Simulation summary

Task: estimate the PET-OMat-S (machine-learned potential) result for Al4GaInN2As4 (space group No. 12).
Answer: energy of formation -0.15 eV/atom

Q: What does DFT-PBEsol give for Mg6SSeTe4 (space group No. 156) (+1.12% [0001]/[11-20] shear strain)?
A: The mean electron mass is 0.23 m_e.

Q: What does DFT-HSE06 give for MoSnS2Se2 (space group No. 6) (under 4 GPa)?
A: The computed band gap is 0.00 eV.

Task: estimate the SevenNet-l3i5 (machine-learned potential) result for Co3RuSc4 (space group No. 123).
Answer: volume 15.6 Å³/atom

Task: estimate the DFT-PBEsol result for Cu2CaSi2 (space group No. 139) (under 16 GPa).
Answer: reflectance at 589 nm 40.74 %, refractive index at 589 nm 2.241, extinction coefficient at 589 nm 2.150, refractive index at 193 nm 1.399 and extinction coefficient at 193 nm 1.971

Task: estimate the rVV10 result for Mo3Nb2Se10 (space group No. 8).
Answer: energy of formation -0.68 eV/atom

Task: estimate the SOGGA11 result for ZnIr2Mn (space group No. 166) (remark: doubtful: it includes the strain energy of another functional's geometry).
Answer: energy of formation -0.17 eV/atom

Task: estimate the PET-OMat-S (machine-learned potential) result for Pt18Fe4CrV (space group No. 139) ((001) plane strained biaxially by -2.4%, remaining dimensions unchanged) (remark: not the ground state).
Answer: energy relative to the unstrained cell 21.58 meV/atom and mean in-plane stress, positive in tension -8.709 GPa

Task: estimate the LAK result for silver carbonate (Ag2CO3) (space group No. 11).
Answer: mean electron mass 0.66 m_e

Task: estimate the DFT-r2SCAN result for AuSrS2 (space group No. 12).
Answer: volume 24.9 Å³/atom

Task: estimate the SevenNet-l3i5 (machine-learned potential) result for Sn2Au5Cu5 (space group No. 3).
Answer: volume 16.5 Å³/atom

Task: estimate the BEEF-vdW result for Ga6InN4Sb3 (space group No. 8).
Answer: density of states within about 0.4 eV of the Fermi level 0.236 states/eV per atom

Q: What does WC give for FeHg (space group No. 123) (remark: not the ground state)?
A: The density of states within about 0.4 eV of the Fermi level is 1.515 states/eV per atom, the largest spin moment on one atom is 2.539 μB, the magnetocrystalline anisotropy (positive for an easy axis) is 0.086 meV/atom, the magnetocrystalline anisotropy per volume (positive for an easy axis) is 0.854 MJ/m³ and the orbital moment of the most magnetic element is 0.104 μB.

Q: What does DFT-r2SCAN give for Ni4PtMn (space group No. 12)?
A: The density of states within about 0.2 eV of the Fermi level is 0.716 states/eV per atom, the spin polarisation near the Fermi level is -55.32 % and the largest spin moment on one atom is 3.629 μB.

Task: estimate the GLLB-SC result for PbF2 (space group P4/nmm).
Answer: computed smallest direct gap 6.869 eV
Experimentally, PbF2 (Fm-3m) has a band gap of 5.84 eV (298 K, reflectance).

Q: What does DFT (LDA) give for Zn2Be2S3Se (space group No. 156)?
A: The volume is 16.9 Å³/atom.